We ran DFT-PBEsol on neutral S_Sn in a sheet of HfSnSSe3 (24-site supercell) (remark: doubtful) and found that its E_vac − E_VBM is 6.11 eV.
When a neutral O vacancy (1-fold site) in a sheet of CoTeMoO6 (36-atom cell) is calculated with DFT (r2SCAN) (remark: not the ground state), the net spin magnetization integrated over the cell is 12 μB and the largest atomic spin magnetic moment is 2.638 μB.
When NbMo3S7Se [Cm] is calculated with DFT (LDA), the electronic density of states near the Fermi level (within about 0.4 eV) is 0.307 states/eV per atom.
When ZnO2 [Pa-3] is calculated with MACE-MPA-0 (machine-learned potential), the B_0 is 139 GPa. Experiment gives ZnO2 (Pa-3) a bulk modulus of 174 GPa (nanostructure, compression to 36 GPa at room temperature).
We ran r2SCAN+D4 on rubidium incorporated on the potassium sublattice (next to 4 Bi, 1 K and 6 Na) in ordered K1.5Na1.5Bi [P3m1] (1-in-12 replacement) and found that its substitution energy E_sub is 0.16 eV.
We ran hybrid DFT (HSE06) on a (10-10) slab of La3CoAl3Si2 (around 12 Å in thickness, indices relative to the ordered structure's axes, outermost La exchanged for Sc) and found that its electronic density of states near the Fermi level (within about 0.2 eV) is 0.420 states/eV per atom.
We ran DFT (LDA) on neutral V_Mo in Zr2MoSi2 [P4/mbm] (vs. pure elements, 30 atoms/cell) (remark: doubtful: it includes the strain energy of another functional's geometry) and found that its energy of formation is 2.49 eV.
We ran r2SCAN+rVV10 on a neutral Cu interstitial in CrSCl [Pmmn] (24-atom cell) and found that its net spin magnetization integrated over the cell is 25 μB and its largest atomic spin magnetic moment is 3.030 μB.
When the (010) Fe5PtPdNi3 surface [Amm2] (5.4 Å slab) is calculated with PBEsol+DMFT, the largest long-lived d-shell local moment in the paramagnetic state is 2.783 μB and the largest instantaneous d-shell magnetic moment is 2.928 μB.
When Mg5InGa2 [C222] is calculated with MACE-MPA-0 (machine-learned potential), the formation enthalpy is -0.07 eV/atom.
We ran PBE0 on K_Na (site 4 of 4) in Na4MgGe2Se6 [C2] (1/8 substitution) and found that its computed max. energy gap near E_F is 3.455 eV and its computed energy of the lowest unoccupied state relative to the highest occupied state is 3.455 eV. When undoped Na4MgGe2Se6 (C2) is measured, the band gap is 2.53 eV.
When Si_S (site 3 of 4) in 6R-tantalum disulphide (1/16 substitution) is calculated with rVV10, the electronic density of states near the Fermi level (within about 0.4 eV) is 0.576 states/eV per atom.
When the (100) Mg2ScSn3 surface [Cmmm] (4.5 Å slab) is calculated with r2SCAN+D3(BJ)-ATM (remark: doubtful), the electronic density of states near the Fermi level (within about 0.2 eV) is 0.770 states/eV per atom.
We ran DFT-PBEsol on Rh3Co3Al2 [Pm] and found that its electronic density of states near the Fermi level (within about 0.4 eV) is 0.865 states/eV per atom, its spin polarization ratio near the Fermi energy is -40.23 % and its largest atomic spin magnetic moment is 1.851 μB.
When Si_In in CaInB2O6 [R-3] (1/4 substitution) is calculated with MACE-MPA-0 (machine-learned potential), the substitution energy E_sub is -4.48 eV.
We ran PET-OMAD-S (machine-learned potential) on CaAg2TeSe4 [Imma] and found that its B_0 is 60 GPa.
When MgCd2HgTe4 [Amm2] is calculated with DFT-PBEsol, the computed max. energy gap near E_F is 0.390 eV and the computed energy of the lowest unoccupied state relative to the highest occupied state is 0.390 eV.
When Sr3Ga3Al2 [P21/m] is calculated with hybrid DFT (HSE06), the electronic density of states near the Fermi level (within about 0.4 eV) is 0.284 states/eV per atom.
We ran GAM on the (001) surface of CoNi2Sn4 [C2/m] (10.0 Å film) and found that its work function Φ is 3.94 eV.
When TaV3B4 [Cm] is calculated with DFT-PBEsol, the electronic density of states near the Fermi level (within about 0.4 eV) is 0.318 states/eV per atom and the mixing enthalpy with respect to Cmcm TaB and Cmcm VB is 39.85 meV atom⁻¹.
When a sheet of WMo2Se3Te3 [Cm] (1 layer) is calculated with rev-vdW-DF2 (remark: doubtful), the E_vac − E_CBM is 3.75 eV.
We ran DFT-PBEsol on Rb2NiAs2 [Cmcm] and found that its computed direct band gap is 0.182 eV.
When Ca2Mn2VO8 [C2] is calculated with DFT (r2SCAN), the magnetic moment per atom is 0.54 μB per atom.
We ran DFT (r2SCAN) on the (11-20) Ta2AlC surface [R3m] (4.6 Å slab) and found that its surface formation energy is 2.85 J/m2.